Calculated properties

Crystal & Space group & Functional & Remark & Average volume per atom [Å^3/atom] & expt. \\
\hline
Se & No. 221 & GGA-PBEsol & - & 22 & Se (P21/c): volume 29.81 Å³/atom (299 K, diffraction) \\
ordered Na0.25Li0.75F & No. 221 & GGA-PBEsol & - & 10 & - \\
W2MoS5Se & No. 8 & PET-OMat-S+D3(BJ) (machine-learned potential) & - & 18 & - \\
HfSnO4 & No. 30 & r2SCAN meta-GGA & - & 12 & - \\
Ge2Sb2Te5 & No. 8 & r2SCAN meta-GGA & - & 32 & - \\
PdIr3Si4 & No. 6 & r2SCAN meta-GGA & - & 14 & - \\
Bi2Te3 & No. 166 & PBE+D3(BJ) & - & 34 & volume 33.87 Å³/atom (diffraction) \\
Sc2O3 & No. 167 & GGA-PBEsol & - & 12 & Sc2O3 (Ia-3): volume 11.80 Å³/atom (diffraction) \\
TiVO4 & No. 65 & GGA-PBEsol & - & 10 & - \\
MgPbO2 & No. 99 & r2SCAN+rVV10 & - & 18 & - \\
ordered InAs0.5Sb0.5 & No. 156 & PET-OMAD-S (machine-learned potential) & - & 31 & - \\
InGa2N3 & No. 8 & SCAN & - & 13 & - \\
CdI2-type VTe2 & - & PBE+D3(BJ) & - & 23 & VTe2 (C2/m): volume 24.47 Å³/atom (diffraction) \\
Cd2PI & No. 156 & PET-MAD-S 1.6 (machine-learned potential) & - & 32 & - \\
bronze-phase TiO2 & - & PBE+U & - & 13 & TiO2 (P42/mnm): volume 10.38 Å³/atom (diffraction) \\
ordered Zr0.5Ti0.5O2 & No. 13 & GGA-PBE & - & 13 & - \\
zinc-blende AlAs & F-43m & GGA-PBE & - & 23 & volume 22.67 Å³/atom (diffraction) \\
Sn3Si2GeO12 & No. 3 & r2SCAN meta-GGA & - & 16 & - \\
zinc-blende Si0.5Ge0.5 & - & GGA-PBEsol & - & 21 & - \\
γ''-FeN & - & MACE-MPA-0 (machine-learned potential) & - & 10 & volume 9.99 Å³/atom (diffraction) \\
In2Al5GaAs5N3 & Pm & PET-MAD-S 1.6 (machine-learned potential) & - & 18 & - \\
Cd2V2O7 & C2/m & GGA-PBE & - & 15 & Cd2V2O7 (P-1): volume 12.79 Å³/atom (296 K, diffraction) \\
BCT-ZnO & - & GGA-PBEsol & - & 12 & ZnO (P63mc): volume 11.90 Å³/atom (293 K, diffraction) \\
In2PSb & P3m1 & GGA-PBE & - & 31 & - \\
HfZrCN & No. 156 & GGA-PBEsol & - & 12 & - \\
YInP2 & No. 166 & PET-OMat-S (machine-learned potential) & - & 22 & - \\
HfTiCu2Si4 & P4mm & GGA-PBE & - & 15 & - \\
ordered Ba0.5Sr0.5F2 & No. 166 & GGA-PBE & - & 19 & - \\
PbBr2 & No. 62 & rev-vdW-DF2 & - & 36 & - \\
tetragonal SrZrO3 & - & PET-OMat-S (machine-learned potential) & - & 14 & SrZrO3 (Pnma): volume 13.79 Å³/atom (diffraction) \\
PtS2 & Pnnm & SevenNet-0 (machine-learned potential) & doubtful: it relaxed to a cell whose proportions differ from the given one's by over 8% & 18 & PtS2 (P-3m1): volume 18.26 Å³/atom (diffraction) \\
Hf2ZrWO8 & No. 115 & PET-OMat-S (machine-learned potential) & - & 11 & - \\